PET-MAD-S 1.6 (machine-learned potential) gives Ag<sub>2</sub>ZnSiS<sub>2</sub>Te<sub>2</sub> (space group Cm, monoclinic) a V/N of 24.8 Å³ per atom.
HSE06+D3 predicts that WMoS<sub>4</sub> (space group Pmmn, orthorhombic) has a V/N of 17.8 Å³ per atom.
PET-MAD-S 1.6 (machine-learned potential) gives Hf3Zr3N2 (space group R32) (at 6 GPa) a V/N of 16.9 Å³ per atom.
r²SCAN gives YSe (yttrium monoselenide) (space group Pm-3m, cubic) a V/N of 22.3 Å³ per atom. As measured, YSe (Fm-3m) has a volume of 23.76 Å³/atom (diffraction).
HSE12s predicts that YCoC (space group P4<sub>2</sub>/mmc, tetragonal) (remark: doubtful) has a V/N of 16.1 Å³ per atom.
r²SCAN predicts that Sn<sub>3</sub>Ge<sub>2</sub>Si<sub>7</sub> (space group Cm, monoclinic) (-1.2% uniaxial strain along [001]) has a V/N of 23.6 Å³ per atom.
vdW-DF3-opt1 gives Ni<sub>7</sub>AuIn<sub>4</sub> (space group P-6m2, hexagonal) a V/N of 14.3 Å³ per atom.
GGA-PBEsol predicts that In<sub>3</sub>PAs<sub>2</sub> (space group Cm, monoclinic) has a V/N of 27.3 Å³ per atom.